First-principles data

Measurements on InCuSe2 (I-42d) find a = 5.785, c = 11.57 Å (chalcopyrite, 298 K).
Q: What does r2SCAN+D4 give for chalcopyrite InCuSe2?
A: The a-axis lattice constant is 5.779 Å and the c is 11.632 Å.

Experiment gives HgBaSe2 (Pmc21) a = 4.358, b = 14.881, c = 7.59 Å (153 K, diffraction, on the paper's own axes).
Task: estimate the revPBE+D3 result for HgBaSe2 (Pmc2_1, no. 26).
Answer: a-axis lattice constant 4.339 Å, unit cell dimension b 14.875 Å and c 7.575 Å

Q: What does RPBE give for Pb7O7BBr3 (C2/c, no. 15) (remark: it relaxed far from the starting structure)?
A: The a-axis lattice constant is 17.698 Å, the unit cell dimension b is 9.260 Å, the c is 23.003 Å and the lattice parameter β is 99.45 °.

As measured, MnNa2Ge2Se6 (I4/mcm) has a = 7.772, c = 19.077 Å (153 K, diffraction).
Q: What does BLYP give for MnNa2Ge2Se6 (I4/mcm, no. 140)?
A: The a-axis lattice constant is 8.227 Å and the c is 19.729 Å.

When BiPtLu (F-43m) is measured, a = 6.578 Å (single crystal, X-ray diffraction).
Q: What does r2SCAN0 give for half-Heusler BiPtLu (F-43m, no. 216)?
A: The a-axis lattice constant is 6.591 Å.

Experimentally, SiS2 (Ibam) has a = 5.564 Å (structure determination, on the paper's own axes).
Task: estimate the optB88-vdW result for orthorhombic SiS2.
Answer: a-axis lattice constant 5.480 Å, unit cell dimension b 9.588 Å and c 5.594 Å

Experimentally, Y5Si3 (P63/mcm) has a = 8.41, c = 6.344 Å.
Task: estimate the PBEsol result for Y5Si3 (P63/mcm).
Answer: a-axis lattice constant 8.375 Å and c 6.287 Å

In experiments on BaEu2ZnO5 (Pnma), a = 12.536, b = 5.791, c = 7.179 Å (diffraction, on the paper's own axes).
Q: What does LDA give for BaEu2ZnO5 (Pnma)?
A: The a-axis lattice constant is 12.285 Å, the unit cell dimension b is 5.673 Å and the c is 7.057 Å.

Measurements on CdTm (Pm-3m) find a = 3.663 Å (CsCl type, 298 K).
Task: estimate the optB88-vdW result for B2 CdTm.
Answer: a-axis lattice constant 3.671 Å

Measurements on Ni3S2 (R32) find a = 5.748, c = 7.124 Å (X-ray powder diffraction with internal standard).
Q: What does BEEF-vdW give for Ni3S2 (R32)?
A: The a-axis lattice constant is 5.771 Å and the c is 7.172 Å.

When Tl2TeI6 (P21/c) is measured, a = 7.765, b = 8.174, c = 13.756 Å (X-ray powder diffraction, on the paper's own axes).
Task: estimate the revTPSS result for Tl2TeI6 (P2_1/c, no. 14).
Answer: a-axis lattice constant 7.732 Å, unit cell dimension b 8.669 Å, c 13.551 Å and lattice parameter β 124.24 °

When TaN (Fm-3m) is measured, a = 4.33 Å (powder).
Q: What does rVV10 give for δ-TaN?
A: The a-axis lattice constant is 4.456 Å.

When CoLuC2 (Amm2) is measured, a = 3.423, b = 4.489, c = 5.992 Å (orthorhombic CeNiC2-type, 298 K, Amm2 setting, single crystal XRD, on the paper's own axes).
Task: estimate the vdW-DF-cx result for CoLuC2 (Amm2, no. 38).
Answer: a-axis lattice constant 3.393 Å, unit cell dimension b 4.452 Å and c 5.897 Å

In experiments on PdH (Fm-3m), a = 4.085 Å (fcc).
Q: What does revPBE give for PdH (Fm-3m)?
A: The a-axis lattice constant is 4.155 Å.

Experiment gives RuP4 (P-1) a = 4.713 Å (diffraction, on the paper's own axes).
Task: estimate the optB88-vdW result for β-RuP4 (P-1, no. 2).
Answer: a-axis lattice constant 4.768 Å, unit cell dimension b 7.220 Å, c 7.608 Å, interaxial angle alpha 111.05 °, lattice parameter β 90.38 ° and γ 100.54 °

Measurements on V2GeC (P63/mmc) find a = 3, c = 12.25 Å (MAX phase).
Task: estimate the optB86b-vdW result for V2GeC (P63/mmc).
Answer: a-axis lattice constant 2.993 Å and c 12.097 Å

In the lab, BeSe (F-43m) shows a = 5.13 Å (sphalerite).
Task: estimate the rVV10 result for zinc-blende BeSe.
Answer: a-axis lattice constant 5.207 Å

Measurements on Ta4CaO11 (P6322) find a = 6.23, c = 12.22 Å (calciotantite).
Q: What does vdW-DF-cx give for Ta4CaO11 (P6_322, no. 182)?
A: The a-axis lattice constant is 6.212 Å and the c is 12.317 Å.

Measurements on Sn3Hf5 (P63/mcm) find a = 8.39 Å (Mn5Si3 type).
Q: What does HSE06 give for Sn3Hf5 (P6_3/mcm, no. 193)?
A: The a-axis lattice constant is 8.387 Å and the c is 5.705 Å.

In the lab, GdSi (Pnma) shows a = 7.973, b = 3.858, c = 5.753 Å (diffraction, on the paper's own axes).
Q: What does r2SCAN+rVV10 give for GdSi (Pnma, no. 62)?
A: The a-axis lattice constant is 7.934 Å, the unit cell dimension b is 3.860 Å and the c is 5.767 Å.

In experiments on Cd2EuP2 (P-3m1), a = 4.325, c = 7.177 Å (trigonal CaAl2Si2-type, 298 K, XRD).
Q: What does PBE give for Cd2EuP2 (P-3m1, no. 164)?
A: The a-axis lattice constant is 4.359 Å and the c is 7.091 Å.

In the lab, NiCeC2 (Amm2) shows a = 3.875, b = 4.548, c = 6.16 Å (orthorhombic NiCeC2-type, 300 K, Amm2 setting, powder XRD, on the paper's own axes).
Q: What does revPBE give for NiCeC2 (Amm2, no. 38)?
A: The a-axis lattice constant is 3.859 Å, the unit cell dimension b is 4.561 Å and the c is 6.053 Å.

In the lab, AgI (F-43m) shows a = 6.495 Å (miersite, sphalerite type, 298 K, X-ray diffraction).
Q: What does BLYP give for gamma-AgI?
A: The a-axis lattice constant is 6.817 Å.

When VLuO4 (I41/amd) is measured, a = 7.023, c = 6.231 Å (zircon, 298 K, powder XRD Rietveld).
Q: What does PBE+U give for zircon VLuO4?
A: The a-axis lattice constant is 7.091 Å and the c is 6.267 Å.

Measurements on Fe12PbO19 (P63/mmc) find a = 5.877, c = 23.02 Å (M-type hexagonal ferrite).
Task: estimate the r2SCANh result for magnetoplumbite (Fe12PbO19).
Answer: a-axis lattice constant 5.869 Å and c 22.972 Å

When CoHoO3 (Pnma) is measured, a = 5.416, b = 7.375, c = 5.144 Å (diffraction, on the paper's own axes).
Q: What does PBE0 give for perovskite CoHoO3?
A: The a-axis lattice constant is 5.373 Å, the unit cell dimension b is 7.316 Å and the c is 5.102 Å.

When Al3Nb (I4/mmm) is measured, a = 3.842, c = 8.604 Å (D0_22, polycrystal, about 0.6 at.% Ni dissolved, X-ray diffraction).
Task: estimate the AM05 result for D022 Al3Nb.
Answer: a-axis lattice constant 3.823 Å and c 8.558 Å

In the lab, P4S3 (Pnma) shows a = 10.456, b = 9.548, c = 13.625 Å (diffraction, on the paper's own axes).
Task: estimate the BLYP result for alpha-P4S3 (remark: it relaxed far from the starting structure).
Answer: a-axis lattice constant 17.532 Å, unit cell dimension b 16.125 Å and c 23.232 Å

In experiments on SnO (P4/nmm), a = 3.796 Å (litharge type (B10)).
Task: estimate the PBE0 result for alpha-SnO (P4/nmm, no. 129).
Answer: a-axis lattice constant 3.799 Å and c 5.029 Å

Measurements on PdS2 (Pbca) find a = 5.46, b = 5.541, c = 7.531 Å (powder, on the paper's own axes).
Task: estimate the OFR2 result for orthorhombic PdS2.
Answer: a-axis lattice constant 5.457 Å, unit cell dimension b 5.547 Å and c 7.696 Å

Q: What does r2SCAN give for Pb3BiP3O12 (Cc, no. 9)?
A: The a-axis lattice constant is 10.425 Å, the unit cell dimension b is 14.717 Å, the c is 9.014 Å and the lattice parameter β is 125.26 °.

As measured, CsSnI3 (Pnma) has a = 10.35, b = 4.763, c = 17.684 Å (300 K, diffraction, on the paper's own axes).
Task: estimate the r2SCAN result for CsSnI3 (Pnma) (remark: it relaxed far from the starting structure).
Answer: a-axis lattice constant 8.877 Å, unit cell dimension b 12.437 Å and c 8.574 Å